Calculated properties

- Cu3NiSe4 (I-42m): r2SCAN + SOC local orbital moment on Ni for spin quantisation along the c axis 0.074 μB, orbital magnetic moment of nickel with spins along [1 −1 0] 0.077 μB
- AmCs4O6 (R-3c): r2SCAN shifted to the HSE06 gap no(589 nm) 2.10, refractive index at 589 nm for light polarized along c 2.13
- C4H16I4N2O2Pb (P21/c): r2SCAN+rVV10 electron effective mass 0.38 m_0
- SnIn2Pt3Y3 (Amm2): DFT-r2SCAN 450 nm reflectance 49 %, 550 nm reflectance 49 %, 633 nm reflectance 50 %, 650 nm reflectance 50 %
- GaCo2AgF8 (C2/m): r2SCAN+U Ag 4d electron count per atom (filled states) 9.9, band center ε_4d − E_VBM of occupied Ag states -1.14 eV, Co 3d electron count per atom (filled states) 7.1, band center ε_3d − E_VBM of occupied Co states -3.68 eV, Ga 4s electron count per atom (filled states) 0.4, band center ε_4s − E_VBM of occupied Ga states -8.90 eV
- FeY3Sr (Pm-3m): DFT-r2SCAN Js 0.009 T, spin polarization at EF 32 %
- RbCrF5 (Pmc21): r2SCAN+U Rb 4p electron count per atom (filled states) 6.0, band center ε_4p − E_VBM of occupied Rb states -7.66 eV, Cr 3d electron count per atom (filled states) 3.7, band center ε_3d − E_VBM of occupied Cr states -3.37 eV, F 2p electron count per atom (filled states) 5.5, band center ε_2p − E_VBM of occupied F states -3.15 eV
- DyNd2Na3Se6 (C2/m): r2SCAN+rVV10 shifted to the HSE06 gap long-wavelength index of refraction 2.39, high-frequency dielectric constant 5.70, refractive index at a wavelength of 589 nm 2.56, zero-frequency electronic birefringence Δn(0) 0.138, birefringence (λ = 589 nm) 0.187, direct absorption edge (α = 1 μm⁻¹) 3.36 eV
- Zn3NiTi4 (P4/mmm): DFT-r2SCAN calculated energy band gap 0.00 eV
- BiInCo2Nb2 (I-42d): DFT-r2SCAN compression modulus 156 GPa
- La2Au3Al4Si (P-4m2): DFT-r2SCAN interband ε2 at 0.5 eV 68, interband ε2 at 0.75 eV 44, interband ε2 at 1 eV 32, interband ε2 at 1.25 eV 18, interband ε2 at 1.5 eV 16, interband ε2 at 2 eV 19
- MgY4Ge4 (Pnma): DFT-r2SCAN average volume of yttrium atoms by Bader partitioning 17.0 Å^3, average volume of magnesium atoms by Bader partitioning 7.3 Å^3, average volume of germanium atoms by Bader partitioning 32.3 Å^3
- Pb2LaUS6 (R3): r2SCAN+rVV10 largest local spin moment inside an integration sphere 1.20 μB
- C6H4N4O3Zn (P21/c): r2SCAN+rVV10 in-plane electron effective mass 16 m_0, density of states effective mass for electrons 9.8 m_0, effective conduction band density of states (300 K) 7.7e+20 cm^-3, splitting between the lowest and second-lowest conduction bands 0.00 eV, hole effective mass 12 m_0, in-plane hole effective mass m*h,∥ 14 m_0
- MnCo3La4O12 (P-1): r2SCAN+U Pugh's ratio B/G 2.19, longitudinal wave speed cL 6.14 km s⁻¹, speed of sound (transverse waves) 3.27 km s⁻¹, average acoustic velocity 3.65 km s⁻¹, Debye temperature 479 K, lower limit of lattice thermal conductivity 1.4 W/mK
- Y2Bi (P4/nmm): r2SCAN+rVV10 L* (CIELAB colour) 68, CIELAB a* 0.00, yellowness (b*) 0.00, CIELAB chroma 0.00
- Pd7Sc4Ge6 (Im-3m): DFT-r2SCAN cell volume per atom 16.6 Å³/atom
- SnZn3K2P4 (Cm): DFT-r2SCAN Sn 5p electron count per atom (filled states) 2.3, P 3p electron count per atom (filled states) 4.4, band center ε_3p − E_VBM of occupied P states -2.61 eV
- Cu2Y2Ca (P4/mbm): DFT-r2SCAN zz component of the Ca electric-field-gradient tensor in its principal axis system 1.96 ×10²¹ V/m², calcium electric field gradient (EFG) asymmetry parameter 0.00, Ca quadrupolar coupling magnitude 1.93 MHz, frequency of the uppermost Ca NQR line 0.414 MHz, zz component of the Y electric-field-gradient tensor in its principal axis system 5.61 ×10²¹ V/m², yttrium electric field gradient (EFG) asymmetry parameter 0.18
- C10H18MnN4O10 (C2/m): r2SCAN+U+rVV10 heat of formation -0.64 eV per atom
- C8H6AgN3 (P21/c): r2SCAN+rVV10 Pugh's ratio B/G 2.43, longitudinal wave speed cL 3.64 km s⁻¹, speed of sound (transverse waves) 1.88 km s⁻¹, average acoustic velocity 2.10 km s⁻¹, Debye temperature 291 K, lower limit of lattice thermal conductivity 0.89 W/mK
- C2/c clinoferrosilite (ferrous metasilicate): r2SCAN+U Pugh's ratio B/G 2.08, longitudinal wave speed cL 5.88 km s⁻¹, speed of sound (transverse waves) 3.18 km s⁻¹, average acoustic velocity 3.55 km s⁻¹, Debye temperature 473 K, lower limit of lattice thermal conductivity 1.4 W/mK [experiment: FeSiO3 (Pbca): longitudinal speed of sound = 6.524 km/s (295 K, Voigt-Reuss-Hill average of measured elastic constants), mean speed of sound = 4.026 km/s (measured elastic constants); FeSiO3 (phase not stated): Debye temperature = 567 K (298 K, from elastic constants); FeSiO3 (pyroxene (ferrosilite), Pbca): transverse speed of sound = 3.72 km/s]
- ZrFePt2 (P4/mmm): r2SCAN + SOC magnetocrystalline anisotropy constant 1.66 MJ/m³, anisotropy energy E_ani 0.65 meV per magnetic atom, μ₀H_K 11 T, κ (magnetic hardness) 3.80, BH_max limit 29 kJ/m³, spin-only saturation magnetization μ₀M_s 0.38 T
- PbTiO3 (lead titanate) (C2/m): DFT-r2SCAN r2SCAN Eg w/o SOC 2.80 eV